Task: estimate the mBJ result for rhombohedral InGaZnO$_{4}$ (R3m, No. 160) (+1.5% biaxial strain in the (10-10) plane, other dimensions held).
Answer: orientationally averaged effective hole mass (harmonic average) 1.801 mₑ

Task: estimate the DFT-HSE06 result for CuSbF6 (R-3).
Answer: magnetization M 0.00 μB/atom

Task: estimate the SOGGA result for V2ReS3Se3 (Cm).
Answer: magnetization M 0.08 μB/atom

Task: estimate the r2SCAN+SOC result for Cd5ZnSTe5 (P3m1).
Answer: electron band mass 0.11 mₑ

Q: What does PET-OMat-S+D3(BJ) (machine-learned potential) give for tetragonal PbCdF$_{4}$ (P4/mmm, No. 123) (at 15 GPa)?
A: The volume is 13.5 A^3/atom.

Task: estimate the DFT-r2SCAN result for tetragonal V$_{4}$GaGe (P4/mmm, No. 123).
Answer: volume 13.6 A^3/atom

Q: What does MN12-L give for rhombohedral Sc$_{2}$SeTe$_{2}$ (R$\bar{3}$m, No. 166)?
A: The calculated minimum direct energy gap is 1.540 eV.

Q: What does HSEsol give for cubic K$_{3}$SeO$_{4}$F (P$\bar{4}$3m, No. 215) (remark: doubtful)?
A: The orientationally averaged effective hole mass (harmonic average) is 5.191 mₑ.

Q: What does DFT-r2SCAN give for HfTi2Cr2N5 (R-3m) (remark: not the ground state)?
A: The density of states within about 0.4 eV of the Fermi energy is 0.299 states/eV per atom, the DOS spin polarization near E$_{F}$ is -12.28 % and the largest local magnetic moment (spin contribution) is 2.392 μ_B.

Q: What does DFT-PBEsol give for monoclinic Ge$_{6}$Si$_{5}$C$_{5}$ (Cm, No. 8)?
A: The calculated bandgap is 0.00 eV.

Q: What does HISS give for cubic Mo$_{3}$Fe (Pm$\bar{3}$n, No. 223) (on the lattice of V3Fe)?
A: The largest local magnetic moment (spin contribution) is 2.736 μ_B, the Hill-averaged Poisson ratio is 0.352, the longitudinal acoustic velocity (polycrystalline average) is 8.194 km/s, the transverse acoustic velocity v$_{T}$ in polycrystalline form is 3.912 km/s and the θ$_{D}$^el is 575.0 K.

Task: estimate the DFT-PBEsol result for tetragonal SrCaCu$_{4}$O$_{4}$ (I$\bar{4}$m2, No. 119).
Answer: electron band mass 0.26 mₑ

Q: What does PET-MAD-S 1.6+D3(BJ) (machine-learned potential) give for tetragonal Ca$_{3}$SbBrCl$_{2}$ (P4/mmm, No. 123)?
A: The softest optical mode frequency at q = 0 (negative if unstable) is 43.35 cm^-1.

In experiments on Kr (solid, Fm-3m) at ambient pressure, the electron mass is 0.5 m_e (from Wannier series of methyl iodide impurity, impurity absorption spectra).
Task: estimate the mBEEF result for cubic Kr (Fm$\bar{3}$m, No. 225) (at 2 GPa).
Answer: electron band mass 0.44 mₑ

Task: estimate the DFT-r2SCAN result for orthorhombic InAl$_{2}$GaP$_{3}$Sb (Ima2, No. 46).
Answer: volume 23.7 A^3/atom

Q: What does DFT-r2SCAN give for trigonal Pt$_{2}$Ni$_{3}$Pb$_{4}$ (P3m1, No. 156)?
A: The compression modulus is 113 GPa.

Q: What does DFT-r2SCAN give for AlGa (R-3m) (-0.5% biaxial strain in the (0001) plane)?
A: The density of states within about 0.2 eV of the Fermi energy is 0.368 states/eV per atom and the Fermi-surface average of v$_{F}$ is 15.06 10⁵ m/s.

Q: What does WC give for Ca2Cu2Cr2TeS5 (Pm)?
A: The largest local magnetic moment (spin contribution) is 3.159 μ_B.

Task: estimate the DFT-r2SCAN result for rhombohedral GdCuF$_{6}$ (R$\bar{3}$m, No. 166) (on the lattice of LaCuF6).
Answer: largest local magnetic moment (spin contribution) 6.761 μ_B

Task: estimate the DFT-r2SCAN result for trigonal Pd$_{7}$Ni$_{2}$Sn$_{2}$Sb (P$\bar{3}$m1, No. 164) (at 12 GPa).
Answer: volumetric change -5.917 %

Q: What does PBEsol+DMFT give for rhombohedral NiCu$_{4}$Al$_{2}$ (R$\bar{3}$m, No. 166) (+2.4% uniaxial strain along [11-20], other dimensions held)?
A: The max. long-lived d moment (PM state) is 0.046 μ_B, the largest instantaneous d-shell magnetic moment is 0.948 μ_B and the quasiparticle mass enhancement is 1.071.

Q: What does DFT-PBEsol give for orthorhombic GeSiCSn (I2$_{1}$2$_{1}$2$_{1}$, No. 24) (+1% uniaxial strain along [010])?
A: The calculated minimum direct energy gap is 0.795 eV.

Q: What does DD-r2SCANH give for orthorhombic PbMgSe$_{2}$ (Pmc2$_{1}$, No. 26)?
A: The calculated bandgap is 2.71 eV.

Q: What does PET-OMat-S (machine-learned potential) give for MnGe4S5 (I4) (remark: not the ground state)?
A: The G$_{VRH}$ is 14.45 GPa, the Hill-averaged Young's modulus is 37.76 GPa, the stiffness matrix element C11 is 93.20 GPa, the stiffness matrix element C12 is 11.90 GPa, the stiffness matrix element C13 is 3.64 GPa and the stiffness matrix element C33 is 71.87 GPa.

As measured, C3H12GaN (R3m) at ambient pressure has a volume of 9.78 Å³/atom (150 K, diffraction).
Q: What does rev-vdW-DF2 give for rhombohedral C$_{3}$H$_{12}$GaN (R3m, No. 160) (at 4 GPa)?
A: The volume is 7.5 A^3/atom.

Task: estimate the SCAN result for CuAl (Cmcm).
Answer: density of states within about 0.2 eV of the Fermi energy 0.246 states/eV per atom and Fermi-surface average of v$_{F}$ 10.80 10⁵ m/s

Q: What does DFT-PBEsol give for PdFe8Pt3 (P2/m)?
A: The longitudinal acoustic velocity (polycrystalline average) is 4.761 km/s, the transverse acoustic velocity v$_{T}$ in polycrystalline form is 2.267 km/s and the θ$_{D}$^el is 325.1 K.

Q: What does DFT-r2SCAN give for hexagonal Zr$_{4}$GaSiC$_{2}$ (P$\bar{6}$m2, No. 187) (-1.2% biaxial strain in the (10-10) plane)?
A: The density of states within about 0.2 eV of the Fermi energy is 0.340 states/eV per atom, the strain-induced change in total energy is 4.571 meV per atom and the avg. in-plane stress (+ = tension) is -3.744 GPa.

Task: estimate the DFT-r2SCAN result for orthorhombic Cr$_{3}$Rh$_{13}$ (Amm2, No. 38) (at 4 GPa) (remark: doubtful).
Answer: calculated bandgap 0.00 eV

Q: What does PET-OMat-S (machine-learned potential) give for monoclinic PtMoO$_{4}$ (P2/c, No. 13)?
A: The volume is 11.4 A^3/atom.

Task: estimate the MACE-MPA-0 (machine-learned potential) result for RbAlBiH (P3m1).
Answer: stiffness matrix element C44 9.74 GPa, Hill-averaged Poisson ratio 0.302, longitudinal acoustic velocity (polycrystalline average) 2.684 km/s, transverse acoustic velocity v$_{T}$ in polycrystalline form 1.429 km/s and θ$_{D}$^el 155.0 K

Task: estimate the DFT-PBEsol result for PtCuAl3 (Imm2).
Answer: volume 14.3 A^3/atom